We ran HSEsol on the (100) FePdNi₄ surface (#12) (15.1 Å slab) and found that its theoretical band gap is 0.00 eV.

When SrScAgTe₃ (#63) is calculated with PBEsol, the theoretical band gap is 0.27 eV.

When Cs₄TlCl₅ (#79) is calculated with N12, the theoretical band gap is 4.49 eV.

We ran HSE06 on the (010) Cd₃HgSeTe₃ surface (#8) (11.3 Å slab) and found that its theoretical band gap is 1.65 eV.

When Ag₄TeO₅ (#87) is calculated with GAM, the theoretical band gap is 0.15 eV.

We ran B3LYP on Zn4SSe2Te (Amm2) and found that its theoretical band gap is 1.87 eV.

We ran TASK on Pb6Sn4S6Te3Se (Cm) and found that its theoretical band gap is 0.83 eV.

When TiRuPtSn (#44) is calculated with PBEsol, the theoretical band gap is 0.00 eV.

When a (100) film of Y2RhNiAl (about 8 Å thick (on the ordered crystal's own axes), with In for the outermost Al) is calculated with HSE06, the theoretical band gap is 0.00 eV.

When the (112̄0) Sr₃SSe₂ surface (#164) (6.5 Å slab) is calculated with HISS, the theoretical band gap is 2.30 eV.

When the (010) CaH₂F₄ surface (#70) (5.0 Å slab) is calculated with r²SCAN, the theoretical band gap is 8.17 eV.

We ran GW (G0W0 from PBEsol) on the (001) surface of Sr3SeTe2 (Immm) (13.8 Å film) and found that its theoretical band gap is 3.02 eV.

In experiments on MgZn2O3 (alloy, P63mc), the band gap is 3.99 eV (film, optical transmission). We ran LDA on the (101̄0) MgZn₂O₃ surface (#164) (10.4 Å slab) (remark: doubtful: the gap is so narrow that the bands may be crossed or inverted) and found that its theoretical band gap is 0.03 eV.

We ran HSE06+D3 on a freestanding sheet of InAlS₃ (#12) (2 layers thick) and found that its theoretical band gap is 2.69 eV.

Measurements on bulk NbIr (phase not stated) find a band gap of 0 eV (a metal, no gap). When the (101) NbIr surface (#123) (4.6 Å slab) is calculated with HSE06, the theoretical band gap is 0.00 eV.

When the (100) Ca₂MgAsSb surface (#36) (4.4 Å slab) is calculated with PBEsol, the theoretical band gap is 0.47 eV.

We ran HISS on the (110) half-Heusler TiNiSb surface (12.5 Å slab) and found that its theoretical band gap is 0.00 eV.

When a sheet of TaWMoSe6 (Cm) (2 layers) is calculated with optB88-vdW, the theoretical band gap is 0.00 eV.

We ran HSE06 on Ni₃AgCoCuSn₂ (#6) and found that its theoretical band gap is 0.00 eV.

We ran PBEsol on HfZr₅C₄N₂ (#12) and found that its theoretical band gap is 0.00 eV.

When a (101̄0)-oriented film of Ca₃MnGa₃Ge₂ (ca. 12 Å thick, in the ordered crystal's own setting, outermost Ca sites occupied by Mg) is calculated with HSE06, the theoretical band gap is 0.00 eV.

When Au₃Sn₂Bi (#11) is calculated with r²SCAN, the theoretical band gap is 0.00 eV.

When Na5GaGe2 (P21/m) is calculated with PBEsol, the theoretical band gap is 0.00 eV.

We ran LDA on the (110) Sc₃CoIn₂ surface (#123) (9.0 Å slab) and found that its theoretical band gap is 0.00 eV.